Simulation summary

According to an optimally tuned hybrid with spin-orbit coupling, CuSbS2 [Pnma] has a calculated band gap of 1.6 eV. When it is measured, the optical gap is 1.5 eV (surface oxidised to antimony oxide, optical measurements). At the r2SCAN level, orthorhombic FeLaO3 shows an energy of formation of -2.8 eV/atom. As measured, it has a formation enthalpy of -1351 kJ/mol (compiled experimental thermochemistry). According to r2SCAN, PrNaTe2 [Fd-3m] has a volume of 34 Å³/atom. When PrNaTe2 (Fd-3m) is measured, the volume is 33.19 Å³/atom (diffraction). According to r2SCAN+rVV10, CsC6N3 [Cmcm] has a volume of 14 Å³/atom. At the PBE level, Li2CsSb [Pmmn] shows a net moment of 0.0 μB/atom. At the HSE06 level, RbCsGeF6 [P3m1] shows a calculated band gap of 8.4 eV. According to PBE, Mn2LiTeO6 [Pc] has a net moment of 0.0 μB/atom. At the HSE06+D3 level, H4POBr [P1] shows a net moment of 0.0 μB/atom. At the HSEsol level, TiNa4Se4 [P-421c] shows a net moment of 0.0 μB/atom. According to r2SCAN, LiBeSbO3 [P-1] has a volume of 14 Å³/atom. At the r2SCAN level, Fe4CoLiO8 [R3m] shows an energy of formation of -1.5 eV/atom. According to vdW-DF-cx, Al2MgH8 [C2] has an energy of formation of 0.0 eV/atom. When Al2MgH8 (P-3m1) is measured, the formation enthalpy is -23.1 kcal/mol.